Task: estimate the r2SCAN result for tetragonal Mg5CdO6 in P4/mmm, #123.
Answer: mass density 4.510 g/cm^3, average nearest-neighbor distance 2.078 angstrom, unit-cell parameter a 3.063 angstrom, c 12.95 angstrom and mean distance d_avg of the 6 nearest atoms from the Cd site 2.233 angstrom

Experimentally, InSe (P-6m2) has a = 4.005, c = 16.64 Å (X-ray diffraction). Experimentally, InSe (phase not stated) has a density of 5.55 g/cm³.
Task: estimate the r²SCAN+D3(BJ) result for ε-InSe.
Answer: mass density 5.443 g/cm^3, average nearest-neighbor distance 2.643 angstrom, unit-cell parameter a 4.023 angstrom, c 16.87 angstrom and minimum In–neighbor distance d_min 2.643 angstrom

Q: What does r2SCAN give for monoclinic ScInGa2N4 in C2/m, #12?
A: The mass density is 6.862 g/cm^3, the average nearest-neighbor distance is 2.164 angstrom, the unit-cell parameter a is 10.33 angstrom, the b is 3.139 angstrom, the c is 5.383 angstrom and the conventional-cell β is 100.0 deg.

When SnS2 (R-3m) is measured, a = 3.64, c = 53 Å (rhombohedral R-3m). When SnS2 (hexagonal, P-3m1) is measured, the density is 4.5 g/cm³.
Task: estimate the r²SCAN+D3(BJ) result for rhombohedral SnS2 in R-3m, #166.
Answer: mass density 4.395 g/cm^3, average nearest-neighbor distance 2.569 angstrom, unit-cell parameter a 3.659 angstrom, c 53.61 angstrom and minimum Sn–neighbor distance d_min 2.569 angstrom

Task: estimate the PBEsol result for rhombohedral KErTe2 in R-3m, #166.
Answer: mass density 5.608 g/cm^3 and average nearest-neighbor distance 3.165 angstrom

Task: estimate the r2SCAN result for trigonal ZrNiCuAl in P-3m1, #164.
Answer: mass density 6.706 g/cm^3, average nearest-neighbor distance 2.513 angstrom, unit-cell parameter a 4.141 angstrom, c 8.018 angstrom and minimum Ni–neighbor distance d_min 2.483 angstrom

Q: What does r²SCAN+D3(BJ) give for SbS2 in C2/m?
A: The mass density is 4.108 g/cm^3, the average nearest-neighbor distance is 2.327 angstrom, the unit-cell parameter a is 10.88 angstrom, the b is 3.882 angstrom, the c is 7.677 angstrom and the conventional-cell β is 112.1 deg.

Q: What does r2SCAN give for cubic LaAgGaIn in F-43m, #216?
A: The mass density is 7.702 g/cm^3, the average nearest-neighbor distance is 3.114 angstrom, the unit-cell parameter a is 7.192 angstrom and the mean distance d_avg of the 8 nearest atoms from the Ga site is 3.114 angstrom.